crystal	symmetry	case	method	V/N [Å³/atom]	experiment
orthorhombic MnFePt2	No. 47	+0.8% [010] uniaxial strain	DFT-PBE	14.3	-
TaTi2NbSi8	Amm2	-	DFT-PBE	14.7	-
monoclinic Cd4P6ICl	No. 5	-	DFT-r2SCAN	23.5	-
rhombohedral ordered Cd0.5Zn0.5Te	No. 160	biaxial ε_∥ = -0.75%, (0001) plane	bond-order (force field)	30.4	-
monoclinic ordered Ta0.25Nb0.75P	No. 5	+2% [100] uniaxial strain	DFT-PBEsol	15.7	-
cubic Pt3In7	No. 229	-	DFT-PBEsol	21.1	volume 20.95 Å³/atom (293 K, diffraction)
trigonal Ti4Mo2CN	No. 164	2 GPa	DFT-PBE	13.2	-
orthorhombic SnPb2S3	No. 71	biaxial ε_∥ = +3%, (001) plane	DFT-PBEsol	25.9	-
tetragonal BaAl2PbO6	No. 123	-	MACE-MPA-0 (machine-learned potential)	11.8	-
BAlN2	P3m1	-	DFT-PBEsol	8.2	-
tetragonal STO	No. 99	20 GPa	PBE+SOC	11.1	SrTiO3 (Pm-3m) at ambient pressure: volume 11.85 Å³/atom (diffraction)
Cu	Fm-3m	-	DFT-PBEsol	11.3	volume 11.58 Å³/atom (diffraction)